Computed values

Crystal & Symmetry & System & Theory & Remark & Result & experiment \\
\hline
Rb2Bi2Fe2O7 & P-3m1, trigonal & - & PBE+U & - & largest spin moment on one atom 4.180 μB & - \\
CaFeSi2O6 & C2/c, monoclinic & uniaxial ε_[001] = -2.25%, ε⊥ = 0 & DFT (PBEsol) & - & largest spin moment on one atom 3.580 μB; energy relative to the unstrained cell 4.285 meV/atom; uniaxial stress, positive in tension -5.182 GPa & - \\
ErNi4Ag & F-43m, cubic & - & DFT (PBEsol) & - & largest spin moment on one atom 2.604 μB & - \\
Ba3NiRuO6 & C2/c & - & PBE+U & - & largest spin moment on one atom 1.750 μB & - \\
Ba2SnRuO6 & C2/m & - & revTPSS & - & largest spin moment on one atom 1.436 μB & - \\
Na4RuIrO6 & C2 & at 4 GPa & DFT (PBE) & - & largest spin moment on one atom 1.506 μB & - \\
Na2MnCl4 & Pbam, orthorhombic & ferromagnetic order & RPBE & - & largest spin moment on one atom 4.692 μB & - \\
GdIr4B4 & P4_2/n, tetragonal & - & PBE+U & - & largest spin moment on one atom 6.890 μB & - \\
H4FeNiO4 & P2/m, monoclinic & - & optB86b-vdW & - & largest spin moment on one atom 3.667 μB & - \\
BaCo8P4 & I4/m & - & DFT (PBE) & - & largest spin moment on one atom 0.000 μB & - \\
CrN & I4/mmm, tetragonal & - & SCAN & - & largest spin moment on one atom 2.507 μB & CrN (orthorhombic antiferromagnetic, Pnma): ordered moment 2.36 μB (for Cr, neutron diffraction) \\
WCrO6 & P4/mmm, tetragonal & -3% biaxial strain in (001), no Poisson relaxation & PBEsol+U & doubtful & largest spin moment on one atom 0.366 μB & - \\